Calculated properties

Sn2CuNi (Pmma) by RPBE -> calculated energy gap 0.00 eV
Hg3S2Se (R3) by r²SCAN -> ρ 7.547 g/cm³, average nearest-neighbor distance 2.585 angstrom, length of lattice vector a 7.374 angstrom, c-axis length 20.88 angstrom, ⟨d⟩ from the Hg site to its 4 NNs 2.610 angstrom
ZrTiSi2 (Pmn21) by r²SCAN -> density of states N(E) averaged over approximately EF ± 0.2 eV 0.276 states/eV per atom
B2NP (P-6m2) by rev-vdW-DF2 -> B0 91 GPa
CuK2Cl4 (P4/mmm) by r²SCAN+rVV10 (remark: not the ground state) -> cell volume per atom 28.2 Å³/atom
NiO, atomically thin sheet by revPBE -> density of states N(E) averaged over approximately EF ± 0.2 eV 0.639 states/eV per atom, spin polarisation of the electronic states near the Fermi level -46.48 %, maximum local spin moment 0.986 Bohr magnetons
GaInPAs (P3m1), -1.6% (0001) biaxial strain by PBEsol -> strain energy Es 5.661 meV per atom, avg. in-plane stress (+ = tension) -2.349 GPa
TlSe-type InGaSe2 (I4/mcm) by PBE -> cell volume per atom 26.7 Å³/atom
Ru (Fm-3m) by r²SCAN -> cell volume per atom 13.6 Å³/atom [measured: Ru (P63/mmc): volume = 13.57 Å³/atom (diffraction)]
Ge4WSnO8 (P2/m) by MACE-MPA-0 (machine-learned potential) (remark: doubtful: it relaxed to a cell whose proportions differ from the given one's by over 8%; without LO-TO splitting) -> top zone-centre optical mode 628 cm-1
omega-Ta (P6/mmm) by PET-OMat-S (machine-learned potential) -> frequency of the lowest Γ-point optical mode (negative values denote imaginary frequencies) -102.7 cm-1
Se (P3_121) by r²SCAN+D3(BJ) (remark: doubtful: it relaxed to a cell whose proportions differ from the given one's by over 8%) -> calculated energy gap 1.13 eV [measured: band gap = 1.8 eV (hexagonal selenium, quoted experimental value)]